DFT results

cubic rubidium auride [Pm-3m], under biaxial strain of -3% in the (001) plane by PBEsol => atomic volume 31.7 Å3/atom; vs experimental value: unstrained RbAu (Pm-3m): volume = 34.41 Å³/atom (293 K, diffraction)
orthorhombic ZrTi2NbN4 [Cmmm] by PBEsol => a-axis lattice constant 6.150 Å, lattice parameter b 8.686 Å, length of lattice vector c 3.078 Å, crystallographic density Dx 6.783 g/cc, mean nearest-neighbor separation 2.163 Å
orthorhombic SnGeSi2O8 [Cmm2], under biaxial strain of +0.8% in the (100) plane by PBEsol => directionally averaged hole effective mass (harmonic mean) 1.369 m_0, E_strain 2.214 meV/atom, direction-averaged in-plane stress σip (positive for tension) 4.943 GPa
vacancy-ordered double perovskite cesium tellurium chloride by PBEsol => εs 7.5
Ga3PAs2 [P3m1], +1.5% biaxial strain in the (0001) plane by GFN1-xTB (tight binding) (remark: without LO-TO splitting) => highest Γ-point phonon frequency 311 cm⁻¹
MnCdTe2 [R3m], spins alternating (10-10) planes by mBJ => maximum atom-resolved spin moment 4.276 μB
TaWO4 [I41md] by PBEsol => atomic volume 11.4 Å3/atom
orthorhombic LaTiNO2 [Pmma], pressurized to 10 GPa by r²SCAN => directionally averaged hole effective mass (harmonic mean) 0.484 m_0
monoclinic LuScSi2O7 [C2], under biaxial strain of +1.6% in the (010) plane by PW91 => electron effective mass m* 2.38 m_0
CdZnO2 [P3m1], -3% uniaxial strain along [0001] by WC (remark: without LO-TO splitting) => highest Γ-point phonon frequency 546 cm⁻¹
cubic Zn2FeSi [Fm-3m], pressurized to 12 GPa by r²SCAN => net spin moment 0.49 Bohr magnetons per atom
tetragonal NaMnIrO4 [P4322] by PBE+U => a-axis lattice constant 6.337 Å, length of lattice vector c 8.632 Å
quartz (silica) [P3121] by SevenNet-0 (machine-learned potential) => incompressibility 35 GPa; vs experimental value: bulk modulus = 38 GPa (α-quartz)
trigonal Ga5AlAs5Sb [P3m1] by MACE-MPA-0 (machine-learned potential) => Voigt–Reuss–Hill shear modulus 29.76 GPa, Young's modulus E in the Hill approximation 77.00 GPa, elastic stiffness constant C11 102.6 GPa, elastic stiffness constant C12 46.17 GPa, elastic stiffness constant C13 32.58 GPa, elastic stiffness constant C33 132.2 GPa
rhombohedral zinc tin nitride [R-3m], with the lattice vectors of ZnGeN2 by optB88-vdW => lowest optical phonon frequency at Γ (imaginary shown as negative) 157.6 cm⁻¹
In2SeS [Pmn21], -1.6% biaxial strain in the (001) plane by PBE => atomic volume 26.9 Å3/atom
trigonal In2Al4N3Sb3 [P3m1] by r²SCAN+SOC (remark: doubtful: it includes the strain energy of another functional's geometry) => heat of formation -0.30 eV/atom
tetragonal Fe2IrPd [P4/mmm] by PBE => maximum atom-resolved spin moment 2.869 μB
GaSc5N6 [Amm2], -1% biaxial strain in the (001) plane by r²SCAN => atomic volume 13.0 Å3/atom
A15-type V3Ge, +3% uniaxial deformation along [111], cell otherwise fixed by r²SCAN (remark: doubtful) => E_strain 8.995 meV/atom
cubic CsHgBr3 [Pm-3m] by WC => atomic volume 34.1 Å3/atom; vs experimental value: volume = 38.42 Å³/atom (diffraction)
orthorhombic Co2NiCu [Imm2] by MACE-MPA-0 (machine-learned potential) => atomic volume 11.2 Å3/atom
tetragonal Ca4V3RuO12 [I4/mmm] by PBE+U => atomic volume 11.5 Å3/atom
orthorhombic Ga2AlAs3 [Imm2] by PBE => directionally averaged hole effective mass (harmonic mean) 0.107 m_0